Computed values

MnCa₂I₆, atomically thin sheet / r²SCAN / cell parameter a: 7.625 Å / thickness between the outermost atoms: 3.445 Å
InMgBa₄ in P4/mmm / r²SCAN / volume per atom: 49.2 Å³/atom
Ti4RuAlN2 in P-6m2, Sb substituting for Ru, 1 in 4 / PET-OMat-S (machine-learned potential) / substitution energy: -0.06 eV
CrB-type YGe in Cmcm, (100) surface, 4.2 Å film / PBEsol+D3(BJ) / E_surf: 2.01 J/m2
orthorhombic NiTiSi in Pnma / GGA-PBEsol / average DOS within approximately ±0.4 eV of the Fermi level: 0.529 states/eV per atom
MnZn in Pm-3m / rSCAN / average DOS within approximately ±0.4 eV of the Fermi level: 0.484 states/eV per atom / spin polarization P close to the Fermi level: -41.73 % / maximum site-projected spin moment: 3.870 μB [expt.: Mn0.50Zn0.50 (alloy, β1, CsCl type, Pm-3m): ordered moment 3.4 μB (for Mn, canted, total Mn moment, neutron diffraction)]
Ti₂ZrO₆ in C2, neutral Zr self-interstitial (Zrᵢ), periodic cell with 36 atoms / GGA-PBEsol / maximum change in position of a host atom: 1.075 Å
YZr3C2S2 in P3m1, (11-20) surface, 3.4 Å film / r²SCAN / E_surf: 1.64 J/m2
NiAu2Sb6 in P-31m, (11-20) surface, 10.2 Å film / r²SCAN / average DOS within approximately ±0.2 eV of the Fermi level: 0.446 states/eV per atom
Ce4CuPt3In2 in Amm2 / r²SCAN / average distance between Cu and its 9 nearest neighbours: 2.971 Å
ordered Ga₀.₂Al₀.₈N in I4/m / PET-OMat-S (machine-learned potential) / stiffness matrix element C44: 254.9 GPa / Poisson's ratio (Hill): 0.222 / aggregate compressional wave velocity V_P: 10.32 km s⁻¹ / transverse elastic wave velocity in the polycrystal: 6.170 km s⁻¹ / elastic Debye temperature θ_D: 989.1 K
alpha′-InAg₃ / r²SCAN / volume per atom: 18.4 Å³/atom [expt.: volume 17.79 Å³/atom (diffraction)]
ordered CdS₀.₂₅Se₀.₇₅ in Pmm2, neutral interstitial F atom (Fᵢ), 32-atom simulation cell, with respect to the elemental phases / GGA-PBEsol / defect formation enthalpy ΔH_f: -1.66 eV
CaCoMnGe2 in I-4m2, neutral Co vacancy, 25-atom cell, from the pure elements / optPBE-vdW (remark: doubtful: it includes the strain energy of another functional's geometry) / defect formation enthalpy ΔH_f: 1.27 eV
SnTiS₃Se in Pm, atomically thin sheet, thickness of 2 layers / mTASK (remark: doubtful) / valence band maximum below the vacuum level: 6.28 eV
Ba4V2Se5S3 in P1 / vdW-DF2 / magnetic moment: 0.14 μB/atom